Simulation summary

Calculations on MgLaCuAu (space group R3m) with PET-MAD-S 1.6 (machine-learned potential) yield an elastic stiffness c44 of 22.17 GPa, a ν_VRH of 0.353, a longitudinal acoustic velocity (polycrystalline average) of 3.477 km/s, a speed of sound (shear waves, polycrystal) of 1.656 km/s and a Debye temperature from elastic constants of 197.4 K.

With optB88-vdW, we obtain for scandium polonide (space group P6_3/mmc) a lowest zone-center optical phonon frequency (negative if imaginary) of 86.76 1/cm.

With PBEsol, we obtain for PdPt2Sb2 (space group R-3m) (+1% uniaxial strain along [1-100]) a cell volume per atom of 19.6 A^3/atom.

With vdW-DF2, we obtain for MnHfO3 (space group R-3) (remark: doubtful) a m_e* of 3.28 m₀.

Calculations on SrPtNi (space group Imma) with r2SCAN yield a lowest zone-center optical phonon frequency (negative if imaginary) of 86.65 1/cm.

With r2SCAN+D3(BJ), we obtain for chalcopyrite CuAlSe2 (space group I-42d) a cell volume per atom of 21.3 A^3/atom. As measured, CuAlSe2 (I-42d) has a volume of 21.54 Å³/atom (diffraction).

Calculations on ZrRhAl5 (space group P4/mmm) with PET-OMAD-S (machine-learned potential) yield a G_Hill of 66.60 GPa, a Young's modulus (Voigt–Reuss–Hill average) of 166.1 GPa, an elastic stiffness c11 of 204.7 GPa, an elastic stiffness c12 of 49.40 GPa, an elastic stiffness c13 of 67.93 GPa and an elastic stiffness c33 of 207.3 GPa.

Calculations on NiSn (space group P6_3/mmc) (uniaxially strained by -0.75% along [0001]) with HSE06 (remark: without LO-TO splitting) yield a maximum zone-center phonon frequency (no LO-TO splitting) of 270 1/cm.

With HSE06, we obtain for BaSr3AsSe2I (space group Pm) a cell volume per atom of 34.5 A^3/atom.

With PBEsol, we obtain for SrCaO2 (space group P4/mmm) a lowest zone-center optical phonon frequency (negative if imaginary) of 132.7 1/cm, a direction-averaged lattice contribution to the thermal conductivity at room temperature of 6.133 W/m-K, an in-plane (⊥ c) lattice thermal conductivity at room temperature of 6.223 W/m-K and an average κ_L at room temperature (isotopically pure) of 6.155 W/m-K.

Calculations on V2Pd5Pt (space group I4/mmm) with HSE03 (remark: not the ground state) yield a net magnetization of 0.41 μB/atom.

With HSE06, we obtain for CsIrSe2 (space group P6_3/mmc) a m_e* of 0.32 m₀.

With r2SCAN, we obtain for YCuSe2 (space group C2/m) (remark: without LO-TO splitting) a maximum zone-center phonon frequency (no LO-TO splitting) of 209 1/cm.

With r2SCAN-L, we obtain for beta-MgAgSb (space group P4/nmm) a theoretical E_g of 0.00 eV. Experiment gives MgAgSb (I-4c2) a band gap of 0.16 eV (estimate from experiment).

With PBEsol, we obtain for HfWTi2C4 (space group R3m) (constrained to the TaWTi2C4 lattice) (remark: without LO-TO splitting) a maximum zone-center phonon frequency (no LO-TO splitting) of 746 1/cm.

With revPBE0, we obtain for Li2CrOBr5 (space group Cm) (remark: doubtful: it relaxed to a cell whose proportions differ from the given one's by over 8%; without LO-TO splitting) a maximum zone-center phonon frequency (no LO-TO splitting) of 1141 1/cm.